With PBE0, we obtain for rutile-type silica a theoretical VBM–CBM gap of 8.06 eV. Experimentally, SiO2 (P42/mnm) has an optical gap of 8.75 eV (single crystal, 290 K, optical absorption threshold).
With r²SCAN, we obtain for Ti5SiN8 in F-43m (+2% biaxial strain in the (001) plane, other dimensions held) a theoretical VBM–CBM gap of 0.68 eV.
Calculations on In₂GaNAs₂ in P3m1, trigonal with WC yield a theoretical VBM–CBM gap of 0.00 eV.
Calculations on cobalt (Co) in Fm3̄m, cubic (+0.5% biaxial strain in the (110) plane) with GGA-PBEsol yield a theoretical VBM–CBM gap of 0.00 eV. As measured, unstrained Co (A1, Fm-3m) has a band gap of 0 eV (metallic, no gap).